MgHf2O5 (space group Cmcm) by r²SCAN -> cell volume per atom 13.1 A^3/atom
Mg2O3Sr (space group Immm, orthorhombic) by MACE-MPA-0 (machine-learned potential) -> cell volume per atom 12.6 A^3/atom
Co5Mo (space group Cmmm, orthorhombic), under biaxial strain of -1.5% in the (100) plane by GGA-PBEsol -> cell volume per atom 10.7 A^3/atom
BaHg4La2 (space group Immm, orthorhombic) by GGA-PBEsol -> cell volume per atom 29.0 A^3/atom
FeSe2Tl (space group C2/m, monoclinic), ε_[010] = -3%, uniaxial by HSE03 (remark: not the ground state; doubtful) -> cell volume per atom 25.4 A^3/atom [experiment: unstrained FeSe2Tl (C2/m): volume = 25.75 Å³/atom (diffraction)]
TiSn3S8 (space group R-3m) by MACE-MPA-0 (machine-learned potential) -> cell volume per atom 22.9 A^3/atom
FeGaO4 (space group I4_1md, tetragonal) by GGA-PBEsol -> cell volume per atom 9.4 A^3/atom
Cd2PSb3Sn2 (space group C2, monoclinic), under biaxial strain of -2.4% in the (001) plane by r²SCAN -> cell volume per atom 31.5 A^3/atom